MACE-MPA-0 (machine-learned potential) run on ZrAuIn intermetallic [#216] finished: average volume per atom = 23.2 Å3/atom
rVV10 run on gallium selenide (Ga₂Se₃) [#12] finished: average volume per atom = 25.9 Å3/atom [experiment: Ga2Se3 (Cc): volume = 24.56 Å³/atom (diffraction)]
PBEsol run on Al3AsSb2 [I-4m2], +3% uniaxial strain along [001] finished: average volume per atom = 27.4 Å3/atom
PBEsol run on AuInSn intermetallic [#129] finished: average volume per atom = 22.5 Å3/atom
HSE06 run on Al3N2As [I-4m2] finished: average volume per atom = 13.6 Å3/atom
LDA run on CrB-type YGe [Cmcm], -0.8% biaxial strain in the (001) plane finished: average volume per atom = 21.1 Å3/atom
PBEsol run on marshite (CuI) finished: average volume per atom = 26.2 Å3/atom [experiment: volume = 27.74 Å³/atom (diffraction)]
HSE06 run on W₂CSi [#31] finished: average volume per atom = 12.8 Å3/atom
PBEsol run on Fe₄RuIrAl₆ intermetallic [#139] finished: average volume per atom = 12.1 Å3/atom
r2SCAN run on niobium molybdenum nitride (Nb₄MoN₅) [#38] finished: average volume per atom = 10.7 Å3/atom
rVV10 run on Pt₂TiSe₃Te₃ [#156] finished: average volume per atom = 24.7 Å3/atom
AM05 run on BeSiB [#216] finished: average volume per atom = 9.7 Å3/atom
r2SCAN+D3(BJ) run on NbTe₂IBr [#2] finished: average volume per atom = 31.0 Å3/atom
optPBE-vdW run on NbLi₂AsO₆ [#148] finished: average volume per atom = 9.9 Å3/atom
MACE-MPA-0 (machine-learned potential) run on CoIr5 [P4/mmm] finished: average volume per atom = 13.9 Å3/atom
SevenNet-0 (machine-learned potential) run on barium lutetium oxide (Ba₃Lu₄O₉) [#155], +2% equibiaxial strain in (0001) finished: average volume per atom = 16.9 Å3/atom [experiment: unstrained Ba3Lu4O9 (R3): volume = 16.24 Å³/atom (diffraction)]
r2SCAN+D3(BJ)+SOC run on rubidium zinc scandium bromide (RbZnScBr₆) [#149] finished: average volume per atom = 33.6 Å3/atom
r2SCAN run on rubidium yttrium telluride (RbYTe₂) [#166] finished: average volume per atom = 37.6 Å3/atom
PET-OMAD-S (machine-learned potential) run on Y3Ru2Au [P4/mmm] finished: average volume per atom = 20.0 Å3/atom
B1WC run on ordered Cs₀.₅Li₂.₅Bi [#156] finished: average volume per atom = 27.8 Å3/atom
PBEsol run on ordered Mg₀.₇₅Zn₀.₂₅O [#12], at 3 GPa finished: average volume per atom = 9.3 Å3/atom
revTPSS run on w-AlN, -1.5% equibiaxial strain in (11-20) finished: average volume per atom = 10.3 Å3/atom [experiment: unstrained AlN (P63mc): volume = 10.43 Å³/atom (diffraction)]
rMS-RPBEl run on MgPd₅ intermetallic [#65], +2.4% equibiaxial strain in (001) finished: average volume per atom = 15.2 Å3/atom
PBEsol run on RhPb2 [Fm-3m] finished: average volume per atom = 23.6 Å3/atom [experiment: RhPb2 (I4/mcm): volume = 21.64 Å³/atom (diffraction)]